SnGeSi₆ [Pmm2, No. 25]; vdW-DF2 (remark: without LO-TO splitting); highest-frequency Γ mode without LO–TO splitting 447 cm^-1
Ba₂CaSnSeS₃ [Pm, No. 6]; HSE06 (remark: doubtful: it includes the strain energy of another functional's geometry); Ba₂CaSnSe₄–Ba₂CaSnS₄ mixing energy (P2/m endmembers as reference) 6.785 meV per atom
3R-CuAlO₂, biaxial ε∥ = +1.5%, (10-10) plane; PBEsol; energy relative to the unstrained structure 5.914 meV per atom; average in-plane stress (tensile positive) 6.833 GPa
GaAlAsBi [R3m, No. 160]; HSE06; mean density of states in a window of roughly ±0.2 eV centred on EF 0.029 states/eV per atom
Al2B2PAs3 [Cm]; PBEsol; volume 17.3 Å^3/atom
MgGeN₂ [P6₃/mmc, No. 194], at the lattice parameters of FeGeN₂; HSE06 (remark: without LO-TO splitting); highest-frequency Γ mode without LO–TO splitting 1074 cm^-1
LuRuSn [P4/nmm, No. 129]; PBEsol+SOC; mean density of states in a window of roughly ±0.2 eV centred on EF 0.631 states/eV per atom
Cs3RbBr4 [Cmmm], +3% uniaxial strain along [001]; PET-OMAD-S+D3(BJ) (machine-learned potential); volume 42.4 Å^3/atom
MgZnO₂ [Pmmn, No. 59]; PBEsol+D3(BJ) (remark: doubtful: it includes the strain energy of another functional's geometry); heat of formation -2.18 eV per atom
AlO [Immm, No. 71], at the lattice parameters of GaO; HSE06; calculated minimum vertical band gap 3.759 eV
Ni₄TeS₃ [Pm, No. 6]; HSE06; calculated electronic band gap 0.00 eV
TiOs₂Ge [Fm-3m, No. 225]; HISS (remark: doubtful); calculated minimum vertical band gap 1.049 eV
HfTiSe₂Te₂ [Pm, No. 6]; LDA; mean density of states in a window of roughly ±0.2 eV centred on EF 0.334 states/eV per atom
Au2GaSb [R-3m]; HSE06; mean density of states in a window of roughly ±0.2 eV centred on EF 0.365 states/eV per atom; average band velocity magnitude at EF 12.69 10⁵ m/s
Ga₃Al₂N₄P [Cm, No. 8]; r2SCAN; lowest optical phonon frequency at Γ (imaginary shown as negative) 112.4 cm^-1
Ca₆SnPbNF [F-43m, No. 216]; v2-sregTM; calculated electronic band gap 0.24 eV
InGaAl₂P₄ [Cm, No. 8], -4.5% biaxial (001) strain at constant perpendicular cell length; r2SCAN; lowest optical phonon frequency at Γ (imaginary shown as negative) 56.16 cm^-1; mean electronic dielectric constant ε∞ 8.201; isotropically averaged refractive index n(λ → ∞) 2.864
InAs [P4/nmm, No. 129]; rVV10; volume 25.7 Å^3/atom [lab value: InAs (F-43m): volume = 27.79 Å³/atom (diffraction)]
Ti2Ni [I4/mmm]; r2SCAN; volume 14.4 Å^3/atom [lab value: Ti2Ni (Fd-3m): volume = 14.94 Å³/atom (diffraction)]
PbBrI [R-3m], at 1 GPa; HSE06+D3; volume 37.7 Å^3/atom
GaAl2N3 [P3m1], +1% biaxial strain in the (0001) plane; PBEsol; calculated minimum vertical band gap 2.861 eV [lab value: GaAl2N3 (alloy, P63mc): band gap = 4.87 eV (film, optical transmittance and reflectance)]
zinc-blende ZnO, uniaxially strained by +4.5% along [001], zero transverse strain; HSE12s; calculated electronic band gap 2.66 eV [lab value: unstrained ZnO (zinc blende, F-43m): band gap = 3.27 eV]
BaMg₄Sn₂Si [P4/mmm, No. 123]; HSE06; mean density of states in a window of roughly ±0.2 eV centred on EF 0.132 states/eV per atom; Voigt–Reuss–Hill shear modulus 34.26 GPa; VRH-averaged elastic modulus E 82.40 GPa; C11 91.45 GPa; C12 21.98 GPa; C13 24.39 GPa
NaAlP₂Se₆ [C2, No. 5]; DD-r²SCANH; calculated electronic band gap 3.35 eV